DFT results

r²SCAN predicts that rhombohedral ZnIrF6 [R-3] (remark: the magnetic order is undecided) has a largest atomic moment of 0.52 μB, a magnetisation of 0.12 T and a lead of parallel spins over the best other order of 0.0 meV per magnetic atom.

r²SCAN gives Tm3Sb [P42/n] (remark: 4f moments left out; the magnetic order is undecided) a largest atomic moment of 0.15 μB, a magnetisation of 0.07 T and a size of the spin polarisation at Fermi level of 2 %.

r2SCAN+rVV10 predicts that hexagonal Sc6NiTe2 [P-62m] has a largest atomic moment of 0.06 μB, a magnetisation of 0.04 T and a size of the spin polarisation at Fermi level of 19 %.

r²SCAN predicts that rhombohedral LiLa2FeO6 [R-3] has a largest atomic moment of 2.37 μB, a magnetisation of 0.00 T and a lead of parallel spins over the best other order of -11 meV per magnetic atom.

r²SCAN predicts that magnesiocoulsonite (MgV2O4) has a largest atomic moment of 1.48 μB, a magnetisation of 0.00 T and a lead of parallel spins over the best other order of -33 meV per magnetic atom. Experimentally, it has an ordered moment of 0.47 μB (for V, the component along c, at a low temperature, by neutron diffraction, on a single crystal).

r²SCAN predicts that ScMnGe [P-62m] has a largest atomic moment of 3.55 μB, a magnetisation of 0.00 T, a size of the spin polarisation at Fermi level of 0.00 % and a lead of parallel spins over the best other order of -54 meV per magnetic atom.

r²SCAN gives cubic ZnMn2Se4 [Fd-3m] a largest atomic moment of 3.97 μB, a magnetisation of 0.62 T, a size of the spin polarisation at Fermi level of 100 % and a lead of parallel spins over the best other order of 65 meV per magnetic atom.

r²SCAN gives monoclinic Sr2GdBiO6 [P21/c] (remark: the magnetic order is undecided) a largest atomic moment of 6.84 μB, a magnetisation of 0.00 T and a lead of parallel spins over the best other order of 0.0 meV per magnetic atom.

r²SCAN predicts that rhombohedral NiPtO2 [R-3m] has a largest atomic moment of 1.11 μB, a magnetisation of 0.28 T, a size of the spin polarisation at Fermi level of 79 % and a lead of parallel spins over the best other order of 25 meV per magnetic atom.

r²SCAN gives tetragonal Fe6RhGe [P4/mmm] a largest atomic moment of 2.93 μB, a magnetisation of 2.05 T, a size of the spin polarisation at Fermi level of 42 % and a lead of parallel spins over the best other order of 120 meV per magnetic atom.

r2SCAN+D4 predicts that TbBr [R-3m] (remark: 4f moments left out) has a largest atomic moment of 0.13 μB, a magnetisation of 0.00 T and a lead of parallel spins over the best other order of -13 meV per magnetic atom.

GGA-PBEsol predicts that YTaGe [P4/nmm] has a largest atomic moment of 0.17 μB, a magnetisation of 0.10 T, a size of the spin polarisation at Fermi level of 10 % and a lead of parallel spins over the best other order of 5 meV per magnetic atom.

r²SCAN predicts that monoclinic PbGd2Se4 [P2/m] has a largest atomic moment of 6.99 μB, a magnetisation of 0.00 T and a lead of parallel spins over the best other order of -2 meV per magnetic atom.

r2SCAN+U predicts that K2Fe2O(BO3)2 [P321] has a largest atomic moment of 3.71 μB, a magnetisation of 0.00 T and a lead of parallel spins over the best other order of -140 meV per magnetic atom.

r²SCAN gives orthorhombic LaCrOSe2 [Pnma] (remark: the magnetic order is undecided) a largest atomic moment of 2.49 μB, a magnetisation of 0.36 T and a lead of parallel spins over the best other order of 1 meV per magnetic atom.

r²SCAN gives rhombohedral Zr2Fe3Ir [R-3m] a largest atomic moment of 2.73 μB, a magnetisation of 0.83 T, a size of the spin polarisation at Fermi level of 16 % and a lead of parallel spins over the best other order of 32 meV per magnetic atom.